{"formula": "hexagonal close-packed Lu", "case": "compare: elements", "xc": "GGA-PBEsol", "PBEsol equilibrium volume [Å^3/atom]": 27.47, "PBEsol formation energy [eV atom⁻¹]": 0.000, "largest atomic magnetic moment calculated with the PBEsol functional [μ_B]": 0.00, "expt.": "volume = 29.50 Å³/atom (diffraction)"}
{"formula": "Ta2NiRh5", "sg": "Pbam", "xc": "r²SCAN", "ΔH_f [eV atom⁻¹]": -0.60}
{"formula": "calcium ferrite-type Al2CaO4", "case": "Ca-on-Al antisite defect", "xc": "r²SCAN, against HSE06's band edges", "acceptor level above the VBM [eV]": 1.38, "ionisation energy of the defect's deepest level with respect to the closer band edge [eV]": 1.38}
{"formula": "cubic In3Ca", "sg": "#221", "xc": "r²SCAN+rVV10", "volume per atom [Å^3/atom]": 25.1}
{"formula": "wadsleyite (Mg2SiO4)", "sg": "Imma", "case": "compare: structure", "xc": "GGA-PBEsol", "PBEsol equilibrium volume [Å^3/atom]": 9.67, "PBEsol formation energy [eV atom⁻¹]": -2.848, "expt.": "volume = 9.61 Å³/atom (diffraction), formation enthalpy = -2139 kJ/mol (wadsleyite, 298 K)"}
{"formula": "Sr2Ni5Cu12", "sg": "R-3m", "xc": "r²SCAN", "maximum on-site magnetic moment [μ_B]": 0.40, "magnetization [T]": 0.05, "absolute spin polarisation at the Fermi level [%]": 9, "ferromagnetic stabilization energy relative to the lowest competing magnetic order [meV per magnetic atom]": 7}
{"formula": "monoclinic Sc2YAsTe3", "sg": "#11", "case": "(001) facet", "xc": "r²SCAN", "remark": "on (001), O next to Sc, H to Te and Y", "energy barrier for H2O dissociation from the molecularly adsorbed state (r²SCAN) [eV]": 0.82}
{"formula": "LaRuIn2", "sg": "Cmcm", "xc": "r²SCAN", "bulk modulus K [GPa]": 76}
{"formula": "rhombohedral Ti2ZnCaO6", "sg": "#146", "xc": "G0W0@r²SCAN (with r²SCAN's spin-orbit coupling added)", "theoretical lowest direct G₀W₀ quasiparticle gap including SOC [eV]": 5.56, "theoretical difference between the direct and fundamental band gaps (G0W0+SOC) [eV]": 0.11}
{"formula": "Na4USe5", "sg": "I4/m", "xc": "r²SCAN", "ΔH_f [eV atom⁻¹]": -1.31}
{"formula": "orthorhombic Zn3MgO4", "sg": "#26", "case": "(160) facet", "xc": "r²SCAN", "surface energy per unit area [J m⁻²]": 1.26}
{"formula": "Ta3In", "sg": "P4/mmm", "xc": "r²SCAN+rVV10", "volume per atom [Å^3/atom]": 18.5}
{"formula": "rhombohedral MoCa3O6", "sg": "#146", "xc": "r²SCAN+rVV10", "magnetic moment per atom [μB/atom]": 0.00}
{"formula": "hexagonal Mo3InTe3", "sg": "#176", "case": "(10-10) facet", "xc": "r²SCAN", "surface energy per unit area [J m⁻²]": 0.11}
{"formula": "tetragonal MnCaCl4", "sg": "#88", "xc": "r²SCAN+U+rVV10", "theoretical E_gap [eV]": 4.91}
{"formula": "monoclinic Tl2Te3", "sg": "#15", "xc": "HSE", "theoretical E_gap [eV]": 0.91, "expt.": "band gap = 0.7 eV"}
{"formula": "tetragonal PbHf3", "sg": "#139", "xc": "r²SCAN", "volume per atom [Å^3/atom]": 22.2}
{"formula": "trigonal AlSrSiH", "sg": "#156", "xc": "r²SCAN", "electronic contribution to the dielectric constant from r2SCAN": 11.29}
{"formula": "tetragonal BaSiP2", "sg": "#122", "xc": "r²SCAN+rVV10", "magnetic moment per atom [μB/atom]": 0.00}
{"formula": "K2MgCl4", "sg": "I4/mmm", "xc": "r²SCAN", "self-trapped hole (STH) binding energy [eV]": 1.10, "hole polaron level above the VBM [eV]": 3.00, "hole polaron hopping barrier [eV]": 0.21}
{"formula": "orthorhombic Zn5Ca2Si", "sg": "#38", "case": "(001) facet", "xc": "r²SCAN", "surface energy per unit area [J m⁻²]": 0.91}
{"formula": "Ti4Co4Ge7", "sg": "I4/mmm", "case": "(110) surface, no spin", "xc": "r²SCAN", "vacuum work function [eV]": 4.75}
{"formula": "monoclinic TaCuO3", "sg": "#12", "xc": "r²SCAN", "separation between the self-trapped electron level and the bottom of the conduction band [eV]": 0.56, "electron self-trapping energy [eV]": 0.25, "Ta-site electron polaron level below the conduction band edge [eV]": 0.56}
{"formula": "orthorhombic TaSc4N5", "sg": "#71", "xc": "r²SCAN", "shear modulus of elasticity [GPa]": 184, "Young's modulus [GPa]": 440}